Computed values

## ReO3-type tungsten(VI) oxide
DFT (LDA) results
volume: 13.3 Å³ per atom
expt.: WO3 (P21/c): volume = 13.22 Å³/atom (diffraction)

## tetragonal CuAgCeGe2 (I-4m2, No. 119), (001)-plane biaxial strain: +0.5%
DFT-PBE results
net moment: 0.14 μB per atom

## cubic NiAg3 (Pm-3m, No. 221)
DFT-PBEsol results
bulk modulus: 137 GPa

## trigonal ordered Cd0.5Hg0.5Se (P3m1, No. 156)
PBE+D3 results
remark: doubtful
shear modulus (Hill average): 11.24 GPa
Young's modulus (Hill average): 31.32 GPa
elastic constant C11: 64.36 GPa
elastic constant C12: 44.75 GPa
elastic constant C13: 36.17 GPa
elastic constant C33: 75.40 GPa

## Zr3HfO8 (P-4m2)
DFT-PBEsol results
remark: without LO-TO splitting
top optical phonon: 652 cm⁻¹

## cubic RuIn (Pm-3m, No. 221)
DFT-PBEsol results
elastic constant C44: 114.3 GPa
Poisson's ratio (Hill average): 0.310
longitudinal speed of sound in a polycrystal: 5.141 km/s
transverse speed of sound in a polycrystal: 2.699 km/s
elastic Debye temperature: 355.1 K

## tetragonal GeBiSbTe4 (I-4m2, No. 119)
PET-MAD-S 1.6 (machine-learned potential) results
lowest optical phonon at the zone centre (negative if imaginary): -107.7 cm⁻¹

## GaBAs2 (R3m)
PBEsol+SOC results
remark: doubtful: the gap is so narrow that the bands may be crossed or inverted
calculated band gap: 0.09 eV